Task: estimate the r2SCAN meta-GGA result for Cu2AuAsSe4 (I-42m).
Answer: calculated band gap 0.0 eV

Task: estimate the PBEsol0 result for GeSi7 (P-4m2) (+4.5% biaxial strain in the (001) plane) (remark: doubtful).
Answer: calculated band gap 1.0 eV

Q: What does HSE06 hybrid DFT give for CuAu3 (I4/mmm) (+2.4% biaxial strain in the (100) plane)?
A: The calculated band gap is 0.0 eV.
Measurements on unstrained CuAu3 (ordered L1_2, Pm-3m) find a band gap of 0 eV (metallic, no gap).

Q: What does HSE06 hybrid DFT give for PtHfSi (F-43m) (+2% uniaxial strain along [001], other dimensions held)?
A: The calculated band gap is 1.7 eV.

Q: What does DFT (PBEsol) give for IrSiSe (P2_1/c)?
A: The calculated band gap is 1.0 eV.

Q: What does DD-RSH-CAM give for NbBiBa2O6 (C2/m)?
A: The calculated band gap is 3.7 eV.
Experiment gives NbBiBa2O6 (double perovskite, R-3) a band gap of 2.8 eV (film, 300 K, UV-vis-NIR absorption).

Task: estimate the HSE06 hybrid DFT result for Ba2SrMn2O8 (R-3m).
Answer: calculated band gap 3.4 eV

Task: estimate the HISS+SOC result for WTa2CO2 (Amm2).
Answer: calculated band gap 0.0 eV

Q: What does HISS give for Ga2In3P2Sb3 (C2)?
A: The calculated band gap is 1.3 eV.

Task: estimate the TPSSh result for Al8NP7 (P-4m2).
Answer: calculated band gap 1.5 eV

Q: What does DD-r2SCANH give for BiLaO2Cl2 (P4mm)?
A: The calculated band gap is 4.1 eV.

Q: What does HSE06 hybrid DFT give for RbAsTe2 (R3m)?
A: The calculated band gap is 1.1 eV.